Computed values

LiMnAs [P4/nmm], (1 0 0)-oriented surface, 7.6 Å film; PBEsol (remark: not the ground state); surface energy: 0.88 J/m²
wurtzite AlP [P63mc], (10-10) surface, 16.6 Å film; LDA; ionization energy: 5.82 eV
3C-GaP; r2SCAN (remark: doubtful: it includes the strain energy of another functional's geometry); formation energy: -0.51 eV per atom; vs experiment: formation enthalpy = -102 kJ/mol (cubic)
TaTiSi2, (010) film, about 10 Å thick (on the ordered crystal's own axes); HSE06; computed band gap: 0.00 eV
Ni2B [I4/mcm], (1 0 0)-oriented surface, 7.4 Å film; WC; density of states within about 0.2 eV of the Fermi level: 0.695 states/eV per atom
SrCu2O2 [I41/amd], Co atom occupying a Cu lattice site, 25% Co; LAK; computed gap between filled and empty levels: 1.591 eV
NaTl-type LiZn [Fd-3m]; PET-OMAD-S (machine-learned potential); formation energy: -0.20 eV per atom
rock-salt BaS [Fm-3m], neutral O interstitial, 32-atom cell; r2SCAN; largest shift of a host atom: 0.212 Å
Hf2TiC3 [P-3m1]; PBE; bulk modulus: 240 GPa
C15 ZrCo2, Nb atom occupying a Zr lattice site, 25% Nb; LDA (VWN); density of states within about 0.4 eV of the Fermi level: 1.322 states/eV per atom
Ca2As [I4/mmm], (1 0 0)-oriented surface, 9.2 Å film; SevenNet-l3i5+D3(BJ) (machine-learned potential); surface energy: 0.53 J/m²
AsSbSeTe2 [R3m], sheet, 1 layer; HSE06@PBE; computed band gap: 1.05 eV
Ge [P-3m1], neutral H interstitial, 36-atom cell, from the pure elements; PET-OMat-S (machine-learned potential); formation energy: 0.99 eV
Hf3ZrSe8 [C2/m], two-dimensional (2D) nanosheet, 1 layer; PBE0@PBE; ionization energy: 6.37 eV
Hf4AuZn [C2/m], (1 0 0)-oriented surface, 22.7 Å film; PBEsol; mean distance to the nearest neighbour: 2.881 Å; distance between the film's outermost nuclei: 20.56 Å; shortest distance between two atoms: 2.818 Å
CdZnSe2 [P3m1], (11-20) surface, 8.3 Å film; HSE06@PBE; ionization energy: 6.44 eV
In6P3Sb2As [Cm]; SevenNet-0 (machine-learned potential); volume: 30.2 Å³ per atom
BN [P-6m2], two-dimensional (2D) nanosheet, 1 layer; PBE0@PBE; electron affinity: 0.68 eV; vs experiment: BN (cubic, F-43m): electron affinity = -0.3 eV
BiSbSTe2 [R3m], two-dimensional (2D) nanosheet, 1 layer; PBE+D3; electron affinity: 4.29 eV
NbO [Pm-3m], neutral vacancy on the Nb sublattice, 24-atom cell; r2SCAN (remark: doubtful: the average over energy may be far from the value at the Fermi level itself, and can even change the other way); density of states within about 0.4 eV of the Fermi level: 0.332 states/eV per atom
SnCSi4 [P2/c]; LDA (remark: doubtful: it includes the strain energy of another functional's geometry); formation energy: 0.26 eV per atom
InGaTe2 [R-3m]; LDA; density of states within about 0.2 eV of the Fermi level: 0.405 states/eV per atom; mean Fermi velocity: 9.703 10⁵ m/s
WSeTe [P-6m2], neutral native W interstitial, 24-atom cell, from the pure elements; LDA (remark: doubtful: it includes the strain energy of another functional's geometry); formation energy: 3.94 eV
Mo3VS7Se [Cm], neutral Se-on-S antisite (site 3 of 7), 24-atom cell; LDA; density of states within about 0.4 eV of the Fermi level: 0.257 states/eV per atom
SnSiC2 [P3m1], neutral vacancy on the Sn sublattice (site 3 of 3), 36-atom cell, from the pure elements; PET-OMat-S (machine-learned potential); formation energy: 5.26 eV
SnGe2SiO8 [P2], neutral vacancy on the O sublattice (site 3 of 4), 24-atom cell, from the pure elements; revTPSS (remark: doubtful: it includes the strain energy of another functional's geometry); formation energy: 3.33 eV
InGaAl2O6 [R3], Sn atom occupying a Ga lattice site, 1 in 4; PET-OMat-S (machine-learned potential); substitution energy: 1.98 eV
AgCuS [Cmcm]; r2SCAN; lattice constant a: 3.935 Å; lattice constant b: 6.767 Å; lattice constant c: 8.261 Å; density: 6.145 g/cm³; mean distance to the nearest neighbour: 2.317 Å; shortest distance between two atoms: 2.256 Å; vs experiment: a = 4.06, b = 6.66, c = 7.99 Å (diffraction, on the paper's own axes), density = 6.194 g/cm³ (stromeyerite, X-ray density)
Cd2HgSTe2 [Imm2], (010) surface, 6.7 Å film; SCAN; electron affinity: 4.14 eV
MgBe3O4 [Cm], neutral vacancy on the Be sublattice (site 1 of 3), 32-atom cell, from the pure elements; PET-OMat-S (machine-learned potential); formation energy: 7.78 eV
MgCdTe2 [P3m1], neutral vacancy on the Mg sublattice, 36-atom cell; PBEsol; computed widest gap near the Fermi level: 1.230 eV; computed gap between filled and empty levels: 0.000 eV
TaS2, two-dimensional (2D) nanosheet; r2SCAN; density of states within about 0.4 eV of the Fermi level: 0.448 states/eV per atom